First-principles data

When Ge2SbAlTe5 [P3m1] (+2% biaxial strain in the (0001) plane) is calculated with r²SCAN0, the calculated bandgap energy is 1.0 eV.
When Al6N5P [Cm, monoclinic] is calculated with HSE06, the calculated smallest direct gap is 1.631 eV.
When Sn3SiO8 [Pmmm, orthorhombic] (biaxial ε_∥ = -1%, (010) plane) is calculated with PBE, the electron effective mass is 0.21 m0.
When Ru2IrCo [P3m1] is calculated with r2SCAN, the density of states within about 0.4 eV of the Fermi energy is 0.906 states/eV per atom, the spin polarization around the Fermi energy is -13.52 % and the maximum site-projected spin moment is 2.100 μ_B.
When PbZnSSe [R3m] is calculated with PBE, the electron effective mass is 0.48 m0.
We ran r2SCAN on HgSn2ZnS4 [P4/nmm, tetragonal] (remark: doubtful) and found that its density of states within about 0.4 eV of the Fermi energy is 0.190 states/eV per atom.
When CoNiGeSi [Pm, monoclinic] (biaxial ε_∥ = +1%, (001) plane) is calculated with LAK, the density of states within about 0.4 eV of the Fermi energy is 0.306 states/eV per atom.
We ran MACE-MPA-0 (machine-learned potential) on InGaNAs [R3m, rhombohedral] (at 8 GPa) and found that its average volume per atom is 18 A^3/atom.
When NaBi2 [Fd-3m, cubic] is calculated with PBEsol, the average volume per atom is 34 A^3/atom.
When Li16Nb2N8O [R-3, rhombohedral] (biaxial ε_∥ = +0.8%, (0001) plane) is calculated with PBE, the out-of-plane strain normal to (0001) is -0.639 %.
When Li2CuGe [F-43m, cubic] is calculated with WC, the density of states within about 0.2 eV of the Fermi energy is 0.269 states/eV per atom and the average Fermi velocity is 9.101 10⁵ m/s.
We ran PBEsol on SrLaFe2O6 [P4/mmm, tetragonal] (+2% uniaxial deformation along [001], cell otherwise fixed) and found that its magnetization M is 0.6 Bohr magnetons per atom.
When SrZnTaO4 [I4mm, tetragonal] (fixed SrZnRuO4 cell) is calculated with optB86b-vdW, the calculated bandgap energy is 0.0 eV.
When TiO2 [Pnma, orthorhombic] (biaxial ε_∥ = +4.5%, (010) plane) is calculated with Buckingham (force field) (remark: doubtful: it relaxed to a cell whose proportions differ from the given one's by over 8%), the average volume per atom is 18 A^3/atom. Experimentally, unstrained TiO2 (P42/mnm) has a volume of 10.41 Å³/atom (diffraction).
When dhcp Pd [P63/mmc] (started as P63/mmc) is calculated with PET-OMAD-S (machine-learned potential), the B_0 is 198 GPa. Experimentally, Pd (phase not stated) has a bulk modulus of 191.7 GPa (single crystal, 260 K, from cubic single-crystal elastic constants).
We ran PBEsol on Sn5Se2Te3 [R-3m, rhombohedral] and found that its average volume per atom is 29 A^3/atom.
We ran PBEsol on Ge3Si5 [P3m1] (-1.5% biaxial strain in the (0001) plane) and found that its unit-cell parameter a is 3.835 Å, its unit-cell edge length c is 12.91 Å, its crystallographic density D_x is 3.617 g/cm³, its mean distance to the closest neighbouring atom is 2.361 Å, its minimum first-shell coordination distance d_min of Ge is 2.369 Å and its maximum distance from Ge to its first-shell neighbors is 2.458 Å.
We ran WC on a two-dimensional (2D) nanosheet of PtS2 and found that its calculated bandgap energy is 1.7 eV.
We ran LDA on Sn2SeTe [R-3m, rhombohedral] (remark: doubtful: it includes the strain energy of another functional's geometry) and found that its formation energy is -0.4 eV atom⁻¹.
When Cd2SeTe [P4/mmm, tetragonal] is calculated with rSCAN (remark: doubtful: it includes the strain energy of another functional's geometry), the formation energy is -0.5 eV atom⁻¹.
We ran PET-MAD-S 1.6 (machine-learned potential) on WS3 [P4/mbm, tetragonal] (remark: doubtful: it includes the strain energy of another functional's geometry) and found that its formation energy is -0.3 eV atom⁻¹.
When MgTm4Ni [F-43m] is calculated with PBE, the formation energy is -0.2 eV atom⁻¹.
When Mg3ZnO4 [Pm-3m] is calculated with LDA, the B_0 is 176 GPa.
When AlB5N6 [P3m1, trigonal] is calculated with HSE06@PBE, the calculated bandgap energy is 4.7 eV.
We ran PET-MAD-S 1.6 (machine-learned potential) on TaNbC2 [Cm] and found that its average volume per atom is 11 A^3/atom.
When Ge5Si9 [R3m, rhombohedral] (biaxial ε_∥ = -3%, (10-10) plane) is calculated with PBE, the energy relative to the unstrained structure is 22.76 meV/atom and the direction-averaged in-plane stress σ_ip (positive for tension) is -5.842 GPa.
When alpha-Ga2O3 is calculated with PET-MAD-S 1.6 (machine-learned potential), the B_0 is 222 GPa. As measured, it has a bulk modulus of 220 GPa (powder, synchrotron X-ray diffraction in a diamond-anvil cell).
We ran PBEsol on ScSi2NbTe8 [Cm, monoclinic] (-0.75% [010] uniaxial strain) and found that its unit-cell parameter a is 15.83 Å, its length of lattice vector b is 3.782 Å, its unit-cell edge length c is 10.71 Å, its crystallographic density D_x is 6.288 g/cm³, its mean distance to the closest neighbouring atom is 2.675 Å and its minimum first-shell coordination distance d_min of Si is 2.600 Å.
When Mn5Si3 [P63/mcm] (+3% biaxial strain in the (0001) plane) is calculated with PBEsol, the average volume per atom is 11 A^3/atom. In the lab, unstrained Mn5Si3 (P63/mcm) shows a volume of 12.38 Å³/atom (diffraction).
We ran r2SCAN on tetragonal InTe (strained +2.25% in shear between [001] and [100]) and found that its calculated smallest direct gap is 0.240 eV. As measured, unstrained InTe (I4/mcm) has a band gap of 0.22 eV (polycrystal, optical absorption).
When a sheet of ScSbSeTe2 (+1% uniaxial strain along a shortest lattice vector, other dimensions held) is calculated with RPBE (remark: doubtful: the k-points may have missed a band edge, or a crossing of bands), the calculated bandgap energy is 0.9 eV.
When CdNiTe2 [R-3m, rhombohedral] is calculated with vdW-DF, the formation energy is -0.1 eV atom⁻¹.